Computed values

compound	symmetry	system	functional	remark	result	measured
BaCl2F2Mg	Cm	-	RPBE	-	volume per atom 23.7 Å3/atom	-
Mg4S2SeTe	P3m1	(0001) in-plane biaxial strain of -4.5%	PET-OMat-S (machine-learned potential)	-	strain energy 28.51 meV/atom; direction-averaged in-plane stress σip (positive for tension) -3.999 GPa	-
NbMoSe2Te2	-	sheet, -1.5% biaxial strain in its plane	DFT (PBEsol)	doubtful	WF 5.03 eV	-
BiFeO3	R3c	at 5 GPa	DFT (PBEsol)	-	incompressibility 142 GPa	BiFeO3 (R3c) at ambient pressure: bulk modulus 100 GPa (powder, synchrotron XRD in a diamond anvil cell at room temperature)
orthorhombic lanthanum tantalate	-	-	DFT (PBEsol)	-	a-axis lattice constant 3.945 Å; unit-cell edge length b 14.65 Å; unit-cell edge length c 5.603 Å; crystallographic density Dx 7.873 g/cm^3; mean nearest-neighbour distance 2.020 Å; smallest first-neighbour distance of tantalum 1.906 Å	a = 3.948, b = 14.688, c = 5.679 Å (diffraction, on the paper's own axes)
K5RbS6	Amm2	(100) in-plane biaxial strain of -1.5%	PBE+D3	-	strain energy 1.834 meV/atom; direction-averaged in-plane stress σip (positive for tension) -0.624 GPa	-
Ge2SiSn	Cm	uniaxial [100] strain of -1%	DFT (PBE)	-	strain energy 0.891 meV/atom; uniaxial tensile stress (negative in compression) -1.095 GPa	-
Al3Ga3InN7	Cm	-	PET-OMAD-S (machine-learned potential)	-	volume per atom 11.5 Å3/atom	-
BaSn2P2	I4/mmm	-	DFT (PBEsol)	-	enthalpy of formation -0.29 eV atom⁻¹	-
CaH4Mg	P21/m	ε_biax = -2.25% in the (010) plane, all other strains zero	DFT (PBE)	-	minimum optical phonon frequency ω_min at the Γ point (imaginary modes negative) 112.8 cm^-1	-
Ba2Bi2O2Se3	C2/m	+0.75% uniaxial strain along [010]	DFT (PBEsol)	doubtful	directional harmonic mean hole mass ⟨1/mh*⟩⁻¹ 0.444 m_e	-
half-Heusler NiSbSc	F-43m	-	rev-vdW-DF2	-	calculated VBM–CBM gap 0.25 eV	band gap 0.38 eV (Arrhenius fit of resistivity)